Simulation summary

LDA gives Pt₂NiAg₂Cu₇ in Pmm2, #25 ((001)-plane biaxial strain: +1%) a lattice parameter a of 3.683 angstrom, a unit-cell edge length b of 3.722 angstrom, a cell length c of 10.90 angstrom, a mass density of 12.33 g/cc, a mean nearest-neighbor separation of 2.554 angstrom and a shortest Pt nearest-neighbour distance of 2.540 angstrom.
PBEsol gives a 2D form of Ti₃SnS₈ a lattice parameter a of 6.904 angstrom, a mean nearest-neighbor separation of 2.434 angstrom and a z_max − z_min of the atomic positions of 2.886 angstrom.
r2SCAN+D3(BJ) gives AlBNP in P6̄m2, #187 a lattice parameter a of 3.150 angstrom, a cell length c of 7.262 angstrom, a mass density of 2.202 g/cc and a mean nearest-neighbor separation of 1.819 angstrom.
PBE predicts that Ho2NdMn13B2 in C222 has a lattice parameter a of 5.115 angstrom, a unit-cell edge length b of 8.981 angstrom and a cell length c of 10.87 angstrom.
PBE+D3(BJ) predicts that MoReS₃Se in P3m1, #156 has a lattice parameter a of 3.135 angstrom, a cell length c of 12.35 angstrom, a mass density of 7.223 g/cc, a mean nearest-neighbor separation of 2.417 angstrom, a shortest Mo nearest-neighbour distance of 2.398 angstrom and a maximum distance from Mo to its first-shell neighbors of 2.400 angstrom.
LDA predicts that ZrTi₃O₈ in Cmmm, #65 has a lattice parameter a of 6.494 angstrom, a unit-cell edge length b of 6.549 angstrom, a cell length c of 6.003 angstrom, a mass density of 4.720 g/cc, a mean nearest-neighbor separation of 1.945 angstrom and a shortest O nearest-neighbour distance of 1.918 angstrom.
rev-vdW-DF2 gives Mn2P2S3Se3 in Cm (-1.5% biaxial strain in the (001) plane) a lattice parameter a of 6.072 angstrom, a unit-cell edge length b of 10.53 angstrom, a cell length c of 6.917 angstrom, a mass density of 3.971 g/cc, a mean nearest-neighbor separation of 2.194 angstrom and a shortest P nearest-neighbour distance of 2.043 angstrom.
PBEsol gives CuZn2O3 in R3 (at 5 GPa) a lattice parameter a of 5.490 angstrom, a cell length c of 15.59 angstrom, a mass density of 5.931 g/cc, a mean nearest-neighbor separation of 1.933 angstrom and an average Cu-site bond length (4 nearest neighbors) of 1.939 angstrom.
PBE predicts that CePtSi₂ in Cmcm, #63 ((100)-plane biaxial strain: +0.5%) has a lattice parameter a of 4.252 angstrom, a unit-cell edge length b of 16.81 angstrom, a cell length c of 4.267 angstrom, a mass density of 8.523 g/cc, a mean nearest-neighbor separation of 2.607 angstrom and a shortest Si nearest-neighbour distance of 2.422 angstrom. Experiment gives CePtSi2 (Cmcm) a = 4.288, b = 16.718, c = 4.238 Å (diffraction, on the paper's own axes).
PBE predicts that PdPtCo₂O₄ in P2/m, #10 ((010)-plane biaxial strain: +0.75%) has a lattice parameter a of 4.995 angstrom, a unit-cell edge length b of 2.835 angstrom, a cell length c of 6.232 angstrom, a mass density of 9.442 g/cc, a mean nearest-neighbor separation of 1.943 angstrom and a shortest Pd nearest-neighbour distance of 2.034 angstrom.
r²SCAN predicts that Ge4Si5C5 in Cm (-3.6% uniaxial strain along [100]) has a lattice parameter a of 14.82 angstrom, a unit-cell edge length b of 3.337 angstrom, a cell length c of 8.102 angstrom, a mass density of 4.330 g/cc, a mean nearest-neighbor separation of 1.910 angstrom and a shortest Si nearest-neighbour distance of 1.914 angstrom.
r²SCAN predicts that rocksalt strontia in Fm3̄m, #225 (under 4 GPa pressure) has a lattice parameter a of 5.103 angstrom, a mass density of 5.181 g/cc, a mean nearest-neighbor separation of 2.551 angstrom, a shortest O nearest-neighbour distance of 2.551 angstrom, a maximum distance from O to its first-shell neighbors of 2.551 angstrom and a change in cell volume of -3.830 %. In the lab, SrO (cubic, Fm-3m) at ambient pressure shows a density of 4.99 g/cm³ (single crystal, 300 K). In the lab, SrO (rock salt, Fm-3m) at ambient pressure shows a = 5.15 Å.
PBEsol gives TiBiFe₂O₆ in R3, #146 (under 6 GPa pressure) (remark: not the ground state) a lattice parameter a of 5.252 angstrom, a cell length c of 13.87 angstrom, a mass density of 6.982 g/cc, a mean nearest-neighbor separation of 1.965 angstrom, a shortest Fe nearest-neighbour distance of 1.932 angstrom and a maximum distance from Fe to its first-shell neighbors of 2.135 angstrom.
PBE predicts that Ti₃VNi₂ in Fd3̄m, #227 has a lattice parameter a of 11.13 angstrom.
PBEsol gives Mg₃ZnO₄ in Cmmm, #65 a lattice parameter a of 5.971 angstrom, a unit-cell edge length b of 8.451 angstrom, a cell length c of 2.992 angstrom, a mass density of 4.450 g/cc, a mean nearest-neighbor separation of 2.101 angstrom and a shortest Mg nearest-neighbour distance of 2.088 angstrom.
r²SCAN predicts that Ca₅ZnO₆ in P6̄m2, #187 ((0001)-plane biaxial strain: +3%) has a lattice parameter a of 4.067 angstrom, a cell length c of 13.78 angstrom, a mass density of 3.043 g/cc, a mean nearest-neighbor separation of 2.236 angstrom, a shortest Zn nearest-neighbour distance of 2.094 angstrom and a maximum distance from Zn to its first-shell neighbors of 2.348 angstrom.
PBEsol predicts that NbP in Pnma (+1.2% biaxial strain in the (100) plane) has a lattice parameter a of 5.894 angstrom, a unit-cell edge length b of 3.335 angstrom, a cell length c of 6.526 angstrom, a mass density of 6.413 g/cc, a mean nearest-neighbor separation of 2.486 angstrom and a shortest Nb nearest-neighbour distance of 2.486 angstrom. In the lab, unstrained NbP (tetragonal, I41md) shows a density of 6.5 g/cm³ (298 K).
PBE+D3(BJ) predicts that HfTe2 in P-3m1 has a lattice parameter a of 3.882 angstrom, a cell length c of 6.559 angstrom, a mass density of 8.411 g/cc, a mean nearest-neighbor separation of 2.870 angstrom, a shortest Hf nearest-neighbour distance of 2.870 angstrom and a maximum distance from Hf to its first-shell neighbors of 2.870 angstrom. In the lab, HfTe2 (P-3m1) shows a = 3.951, c = 6.659 Å (CdI2 type).
PBEsol predicts that Ba₂ZrTiSe₆ in P3̄m1, #164 (under 3 GPa pressure) has a lattice parameter a of 6.884 angstrom, a cell length c of 5.998 angstrom, a mass density of 5.988 g/cc, a mean nearest-neighbor separation of 2.734 angstrom, a shortest Zr nearest-neighbour distance of 2.630 angstrom and a maximum distance from Zr to its first-shell neighbors of 2.630 angstrom.
rVV10 gives Pb2BiTaO6 in Pmm2 a lattice parameter a of 3.975 angstrom, a unit-cell edge length b of 8.013 angstrom, a cell length c of 5.438 angstrom, a mass density of 8.630 g/cc and a mean nearest-neighbor separation of 2.108 angstrom.
PBEsol gives SnSi₄Ge₅ in R3m, #160 ((0001)-plane biaxial strain: -2%) a lattice parameter a of 3.911 angstrom, a cell length c of 49.57 angstrom, a mass density of 4.509 g/cc, a mean nearest-neighbor separation of 2.403 angstrom, a shortest Si nearest-neighbour distance of 2.371 angstrom and a maximum distance from Si to its first-shell neighbors of 2.399 angstrom.
PBEsol gives Pd5InAs in P4/mmm (+1.5% biaxial strain in the (001) plane) a lattice parameter a of 4.050 angstrom, a cell length c of 6.863 angstrom, a mass density of 10.65 g/cc, a mean nearest-neighbor separation of 2.591 angstrom, a shortest Pd nearest-neighbour distance of 2.499 angstrom and a maximum distance from Pd to its first-shell neighbors of 2.864 angstrom. Experimentally, unstrained Pd5InAs (tetragonal, P4/mmm) has a = 3.966, c = 6.931 Å.
r²SCAN predicts that CuBiOTe in P4/nmm has a lattice parameter a of 4.030 angstrom, a cell length c of 9.639 angstrom, a mass density of 8.827 g/cc, a mean nearest-neighbor separation of 2.501 angstrom, a shortest Bi nearest-neighbour distance of 2.355 angstrom and a maximum distance from Bi to its first-shell neighbors of 2.355 angstrom. In experiments on it, a = 4.038, c = 9.518 Å (tetragonal layered, XRD refinement).
PBE predicts that Ba₃TaTi₂O₉ in P4/mmm, #123 has a lattice parameter a of 4.066 angstrom, a cell length c of 12.29 angstrom, a mass density of 6.802 g/cc and a mean nearest-neighbor separation of 2.172 angstrom.
PBE+U predicts that K₃CoO₃ in C2/m, #12 has a lattice parameter a of 7.249 angstrom, a unit-cell edge length b of 11.16 angstrom, a cell length c of 6.455 angstrom and a ∠(a, c) of the conventional cell of 100.9 degrees.
PBE+U predicts that CoNi6O8 in I4/mmm has a lattice parameter a of 5.900 angstrom and a cell length c of 8.319 angstrom.
PBEsol predicts that a sheet of HfZrSnSe6 has a lattice parameter a of 3.751 angstrom, a unit-cell edge length b of 19.66 angstrom, a mean nearest-neighbor separation of 2.640 angstrom, a z_max − z_min of the atomic positions of 3.413 angstrom, a shortest Se nearest-neighbour distance of 2.602 angstrom and a maximum distance from Se to its first-shell neighbors of 2.805 angstrom.
r²SCAN gives La₂YAlO₆ in P6̄m2, #187 a lattice parameter a of 3.811 angstrom, a cell length c of 12.06 angstrom, a mass density of 5.362 g/cc and a mean nearest-neighbor separation of 2.111 angstrom.
PBEsol predicts that Ba₂ZrPbO₆ in I4/m, #87 ((001)-plane biaxial strain: -0.8%) has a lattice parameter a of 5.896 angstrom, a cell length c of 8.549 angstrom, a mass density of 7.478 g/cc, a mean nearest-neighbor separation of 2.221 angstrom, a shortest O nearest-neighbour distance of 2.071 angstrom and a maximum distance from O to its first-shell neighbors of 2.187 angstrom.
PBEsol predicts that Fe₂Pt₃Ni₃ in P4mm, #99 (+1% [001] uniaxial strain) has a lattice parameter a of 3.726 angstrom, a cell length c of 7.264 angstrom, a mass density of 14.37 g/cc, a mean nearest-neighbor separation of 2.527 angstrom, a shortest Fe nearest-neighbour distance of 2.462 angstrom and a maximum distance from Fe to its first-shell neighbors of 2.757 angstrom.
PBEsol gives HZO in R3̄m, #166 (under 6 GPa pressure) a lattice parameter a of 3.546 angstrom, a cell length c of 17.37 angstrom, a mass density of 8.789 g/cc, a mean nearest-neighbor separation of 2.167 angstrom, a shortest O nearest-neighbour distance of 2.163 angstrom and a maximum distance from O to its first-shell neighbors of 2.180 angstrom.
PBEsol predicts that Co₃Cu₄ in R3̄m, #166 ((0001)-plane biaxial strain: +3%) has a lattice parameter a of 2.541 angstrom, a cell length c of 42.72 angstrom, a mass density of 8.986 g/cc, a mean nearest-neighbor separation of 2.503 angstrom, a shortest Co nearest-neighbour distance of 2.501 angstrom and a maximum distance from Co to its first-shell neighbors of 2.541 angstrom.